DFT results

When Na2CdSnSe4 [C2/m] (-0.75% (010) biaxial strain) is calculated with GGA-PBEsol, the maximum first-shell Se–neighbour separation r_max is 3.039 Å and the perpendicular strain ε_⊥ along the (010) normal is 0.454 %. We ran MACE-MPA-0 (machine-learned potential) on MnCoPtNi [Pmmm] and found that its ΔE_f is -0.19 eV/atom. When a sheet of GeS is calculated with AM05, the calculated band-gap energy is 1.35 eV. We ran PBE+D3(BJ) on InGaTe2 [P-3m1] and found that its cell volume per atom is 32.6 Å^3/atom. When PbSnO2 [P4/nmm] is calculated with HSE06@PBE, the calculated band-gap energy is 1.28 eV. We ran LDA on FePtPdNi [Pmmm] and found that its cell volume per atom is 12.7 Å^3/atom. When Pb4SnS2Te3 [C2/m] (+0.5% (001) biaxial strain) is calculated with PET-OMat-S (machine-learned potential), the total energy per atom referenced to zero strain is 0.373 meV per atom and the mean in-plane stress (negative in compression) is 0.385 GPa. When MnZnTe2 [P-4m2] is calculated with GGA-PBEsol (remark: not the ground state), the ⟨v_F⟩ is 2.603 10⁵ m/s and the maximum local spin moment is 4.058 μB. We ran r²SCAN on Rb6OBr4 [R-3c] and found that its cell parameter a is 13.08 Å, its unit cell dimension c is 16.61 Å, its crystallographic density D_x is 3.436 g/cm^3 and its average nearest-neighbor distance is 3.006 Å. As measured, it has a = 13.078, c = 16.466 Å (diffraction). We ran r²SCAN on Nb2MoO6 [P4_2/mnm] (uniaxial [001] strain of -2.25%) and found that its mean transverse normal strain is 0.655 %. We ran GFN1-xTB (tight binding) on TiO2 [P3121] and found that its cell volume per atom is 17.0 Å^3/atom. Experimentally, TiO2 (P42/mnm) has a volume of 10.41 Å³/atom (diffraction). When cassiterite (SnO2) (pressure: 4 GPa) is calculated with MACE-MPA-0+D3(BJ) (machine-learned potential) (remark: without LO-TO splitting), the maximum zone-center phonon frequency (no LO-TO splitting) is 753 cm⁻¹. Experimentally, SnO2 (rutile, P42/mnm) at ambient pressure has a highest zone-centre phonon of 782 cm⁻¹ (single crystal, B2g, Raman active). When ScInAlN3 [C2/m] is calculated with GGA-PBE (remark: doubtful: it includes the strain energy of another functional's geometry), the ΔE_f is -0.76 eV/atom. When YNbO4 [Cmmm] (at 4.5 GPa) is calculated with LDA, the cell volume per atom is 12.5 Å^3/atom. Measurements on YNbO4 (C2/c) at ambient pressure find a volume of 12.36 Å³/atom (diffraction). We ran r²SCAN on GeSnC2 [P-6m2] (remark: doubtful: it includes the strain energy of another functional's geometry) and found that its ΔE_f is 1.18 eV/atom. We ran GGA-PBEsol on GeSiCSn [Pm] and found that its cell parameter a is 6.699 Å, its cell length b is 3.279 Å, its unit cell dimension c is 6.762 Å, its crystallographic density D_x is 5.305 g/cm^3, its average nearest-neighbor distance is 2.096 Å and its lattice parameter β (conventional cell) is 102.7 degrees. When normal spinel MgGa2O4 is calculated with SevenNet-0 (machine-learned potential), the cell volume per atom is 10.8 Å^3/atom. We ran CHGNet 0.3.0 (machine-learned potential) on PdZn3 [P-6m2] (remark: doubtful: it relaxed to a cell whose proportions differ from the given one's by over 8%) and found that its bulk modulus is 80 GPa. When CsPbClI2 [Pmmm] is calculated with GGA-PBE, the ΔE_f is -1.26 eV/atom. When TaC [P6_3mc] is calculated with LDA, the density of states N(E) averaged over approximately E_F ± 0.4 eV is 0.445 states/eV per atom. We ran GGA-PBE on WO3 [P1] and found that its cell volume per atom is 16.2 Å^3/atom. Experimentally, WO3 (P21/c) has a volume of 13.24 Å³/atom (diffraction). We ran GFN1-xTB (tight binding) on Pb4CdSe5 [I4/mmm] and found that its cell volume per atom is 25.9 Å^3/atom. When Al2AsSb [R3m] (+1.6% (10-10) biaxial strain) is calculated with HSE06@PBE, the calculated band-gap energy is 0.78 eV. We ran MACE-MPA-0 (machine-learned potential) on SnZrO3 [P4mm] and found that its wavenumber of the lowest-lying optical phonon at the Brillouin zone centre (negative if imaginary) is -93.85 cm⁻¹. When Re3Mn3Pt2 [Amm2] is calculated with GGA-PBEsol, the ΔE_f is -0.18 eV/atom. We ran revTPSS on face-centered cubic Pt and found that its cell volume per atom is 15.0 Å^3/atom. In the lab, it shows a volume of 15.08 Å³/atom (diffraction). We ran LDA on Zr2CSi [Pmm2] (remark: doubtful: it includes the strain energy of another functional's geometry) and found that its ΔE_f is -0.34 eV/atom. When diamond cubic Si [Fd-3m] is calculated with rSCAN, the calculated E_g (direct) is 2.729 eV. In the lab, it shows a smallest direct gap of 3.4 eV (298 K, at Γ). We ran revPBE on RuCoB [Fmmm] (remark: doubtful: it includes the strain energy of another functional's geometry) and found that its ΔE_f is -0.11 eV/atom. When SnGe3Si2N8 [Pm] (uniaxial [100] strain of +0.8%) is calculated with HSE06@PBE, the calculated E_g (direct) is 3.625 eV. We ran GGA-PBEsol on Co2GeSi [P2_1] (uniaxial [001] strain of +2.4%) (remark: without LO-TO splitting) and found that its maximum zone-center phonon frequency (no LO-TO splitting) is 416 cm⁻¹. When Sn2SeTe [Pmn2_1] (same cell size and shape as Ge2SeTe) is calculated with rev-vdW-DF2, the density of states N(E) averaged over approximately E_F ± 0.2 eV is 0.076 states/eV per atom.